DFT results

formula & space group & system & theory & remark & result & experiment \\
\hline
CdZnSe2 & P-4m2 & - & AM05 & - & average volume per atom 25.8 A^3/atom & - \\
MoS$_{2}$ & - & sheet, uniaxial ΔL/L$_{0}$ = +1.5% along the in-plane direction orthogonal to a shortest lattice vector & REBO (force field) & without LO-TO splitting & top zone-centre optical mode 501 cm⁻¹ & - \\
Pb$_{2}$ZrSnO$_{6}$ & Pmm2, No. 25 & +1.5% axial strain in the [100] direction & GGA-PBEsol & doubtful & orientationally averaged effective hole mass (harmonic average) 1.681 m₀ & - \\
CaTiO$_{3}$ & P4mm, No. 99 & - & GLLB-SC & doubtful & orientationally averaged effective hole mass (harmonic average) 1.596 m₀ & - \\
Ti$_{8}$Si$_{5}$Ge$_{3}$ & Pm, No. 6 & (001) biaxial strain, ε$_{∥}$ = +2%, ε$_{⊥}$ = 0 & MACE-MPA-0 (machine-learned potential) & - & E$_{strain}$ 11.02 meV atom⁻¹; mean biaxial stress (tension positive) 5.455 GPa & - \\
GeBi2S4 & - & sheet, on the lattice of GeBi2Se4 & LDA & - & electronic density of states near the Fermi level (within about 0.2 eV) 0.238 states/eV per atom & - \\
NiFe & Pm$\bar{3}$m, No. 221 & using the NiZn cell parameters & LAK & - & net magnetization 1.95 μB per atom & unstrained Fe0.5Ni0.5 (alloy, Fm-3m): saturation moment per atom 1.65 μB (magnetisation) \\
CsCl-type CsAu & - & - & PET-OMat-S+D3(BJ) (machine-learned potential) & - & average volume per atom 38.2 A^3/atom & volume 38.60 Å³/atom (293 K, diffraction) \\